Y6SbAs2S3 (C2/m) | r2SCAN | atomic volume: 23.8 A^3/atom
cubic Zr4Pt2N (Fd-3m, No. 227) | r2SCAN | atomic volume: 17.5 A^3/atom
monoclinic La2YScS6 (P21/c, No. 14) | r2SCAN | atomic volume: 24.1 A^3/atom
cubic LaMgAuSn (F-43m, No. 216) | r2SCAN | atomic volume: 25.0 A^3/atom
orthorhombic TiV5 (Cmmm, No. 65) | r2SCAN | atomic volume: 14.3 A^3/atom
orthorhombic Cs2CuI3Br (Immm, No. 71) | r2SCAN+rVV10 | atomic volume: 39.7 A^3/atom
monoclinic CuFeIO6 (Pc, No. 7) | r2SCAN | atomic volume: 10.8 A^3/atom
cubic La7Zr (Fm-3m, No. 225) | r2SCAN | atomic volume: 34.6 A^3/atom
monoclinic Rb2HgTeS (P21/m, No. 11) | r2SCAN+rVV10 | atomic volume: 37.8 A^3/atom
Ti3GaC (Cmmm) | r2SCAN | atomic volume: 14.4 A^3/atom
CsTlPb2Cl6 (Amm2) | r2SCAN+rVV10 | atomic volume: 33.7 A^3/atom
tetragonal TiNbWZn (P4mm, No. 99) | r2SCAN | atomic volume: 16.1 A^3/atom
tetragonal SrAg2GaSn (I4mm, No. 107) | r2SCAN | atomic volume: 23.6 A^3/atom
triclinic C16H28N2O16S2 (P-1, No. 2) | r2SCAN+rVV10 | atomic volume: 8.9 A^3/atom
tetragonal Ca5Si3 (I4/mcm, No. 140) | r2SCAN | atomic volume: 26.9 A^3/atom; vs measured: volume = 27.13 Å³/atom (diffraction)
tetragonal V4CrMn3 (P4/mmm, No. 123) | r2SCAN | atomic volume: 12.9 A^3/atom
In12Ga6Bi (P-1) | r2SCAN | atomic volume: 25.3 A^3/atom
triclinic Re2P5 (P-1, No. 2) | r2SCAN | atomic volume: 15.7 A^3/atom; vs measured: volume = 15.53 Å³/atom (diffraction)
cubic InUF6 (Fm-3m, No. 225) | r2SCAN+U | atomic volume: 27.6 A^3/atom
trigonal CsLiPtBr6 (P312, No. 149) | r2SCAN+rVV10 | atomic volume: 34.6 A^3/atom
monoclinic La3Ag4Al2 (C2/m, No. 12) | r2SCAN | atomic volume: 24.5 A^3/atom
monoclinic CaPdAg3 (P21/m, No. 11) | r2SCAN | atomic volume: 18.9 A^3/atom
trigonal CaLaPd2As2 (P-3m1, No. 164) | r2SCAN | atomic volume: 21.9 A^3/atom
tetragonal Y2Mn3FeGe4 (P-4m2, No. 115) | r2SCAN | atomic volume: 17.6 A^3/atom